DFT results

Calculations on Cd₂CoAs₂O₈ [P-1] with HSEsol yield a calculated energy band gap of 2.5 eV.
Calculations on RbInSeS [P2/m] with DFT-r2SCAN yield a calculated energy band gap of 1.9 eV.
Calculations on the (100) surface of CeCoGe [P4/nmm] (4.1 Å film) with DFT-PBEsol yield a calculated energy band gap of 0.0 eV.
With DFT-HSE06, we obtain for a (100) slab of Tl₂ZnSiTe₄ [I-42m] (t_film = 12.5 Å) a calculated energy band gap of 1.2 eV.
With DFT-HSE06, we obtain for the (100) surface of YNbSi [P4/nmm] (13.9 Å film) a calculated energy band gap of 0.0 eV.
Calculations on La₉Co₂NiBi₃ [P-3m1] with PBEsol+DMFT yield a calculated energy band gap of 0.0 eV.
Calculations on a (001) film of ScVSb (about 13 Å thick (on the ordered crystal's own axes)) with BEEF-vdW yield a calculated energy band gap of 0.0 eV.
With DFT-PBEsol, we obtain for InTeS [P21/c] a calculated energy band gap of 0.0 eV.
Calculations on a thin (100)-oriented layer of CsHSe (roughly 10 angstroms thick, using the ordered phase's crystallographic axes, outermost cesium atoms replaced by sodium) with TASK yield a calculated energy band gap of 4.8 eV.
With DFT-HSE06, we obtain for a (100) slab of CaGe₃ [I4/mmm] (t_film = 7.6 Å) a calculated energy band gap of 0.0 eV. When bulk CaGe3 (I4/mmm) is measured, the band gap is 0 eV (a metal, no gap).
With DFT-HSE06, we obtain for FePt₄Pd₄ [I4/mmm] a calculated energy band gap of 0.0 eV.
Calculations on the (100) surface of CsBi2F7 [Cmmm] (7.3 Å film) with HISS yield a calculated energy band gap of 5.6 eV.
Calculations on a (100) slab of Hf₂PtGa₂ [C2/m] (t_film = 9.0 Å) with HISS+SOC yield a calculated energy band gap of 0.0 eV.
With DFT-HSE06, we obtain for a (101) slab of TiAu₄ [I4/m] (t_film = 16.9 Å) a calculated energy band gap of 0.0 eV.
With DFT (LDA), we obtain for V2Co [I4/mcm] a calculated energy band gap of 0.0 eV.
With B3LYP, we obtain for LaScH2I4 [C2/m] a calculated energy band gap of 3.7 eV.
With DFT-PBEsol, we obtain for a (11-20) slab of Ti₄C₂SbP [P-6m2] (t_film = 4.8 Å) a calculated energy band gap of 0.0 eV.
Calculations on a (010) slab of Sn₅HgSe₆ [C2/m] (t_film = 18.8 Å) with DFT-HSE06 yield a calculated energy band gap of 0.0 eV.
Calculations on the (0001) surface of Sc4Pd2Al [R-3m] (7.3 Å film) with DFT-HSE06 yield a calculated energy band gap of 0.0 eV.
Calculations on a (10-10) slab of Y₂PdAs₂ [P6₃mc] (t_film = 11.0 Å) with DFT-PBEsol yield a calculated energy band gap of 0.0 eV.
With DFT-HSE06, we obtain for a (001) slab of Ti₂VSi₆ [C222] (t_film = 12.9 Å) a calculated energy band gap of 0.0 eV.
With DFT-r2SCAN, we obtain for a (11-20) slab of Ca₂SnTe₃ [P-3m1] (t_film = 6.7 Å) a calculated energy band gap of 0.3 eV.
Calculations on Cu₄AuSn [C2] with DFT-r2SCAN yield a calculated energy band gap of 0.0 eV.
Calculations on ZrTiTa₂Sn₂Te₁₂ [P1] with HISS yield a calculated energy band gap of 0.0 eV.
With SOGGA, we obtain for a (11-20) slab of Hf₂CBi [P6₃/mmc] (t_film = 8.5 Å) a calculated energy band gap of 0.0 eV.
With DFT-HSE06, we obtain for a (11-20) slab of Ti₂GaC [R-3m] (t_film = 6.1 Å) a calculated energy band gap of 0.0 eV.
With r2SCAN+SOC, we obtain for Mg₃CuAl₃Ge₂ [P-62m] a calculated energy band gap of 0.0 eV.
With DFT (LDA), we obtain for Y₅S₆ [C2/m] a calculated energy band gap of 0.0 eV.
Calculations on the (001) surface of PdBiTe [P213] (6.6 Å film) with r2SCAN+SOC yield a calculated energy band gap of 0.3 eV. Experimentally, bulk PdBiTe (cobaltite type, P213) has a band gap of 0 eV (a metal, no gap).
With DFT-HSE06, we obtain for Mn2FePtNiPd7 [Cm] a calculated energy band gap of 0.0 eV.
With r2SCAN+SOC, we obtain for Ir₅Rh₄ [Immm] a calculated energy band gap of 0.0 eV.
Calculations on a (110) slab of Ag₂PdO₂ [C2/m] (t_film = 5.6 Å) with DFT (LDA) yield a calculated energy band gap of 0.2 eV.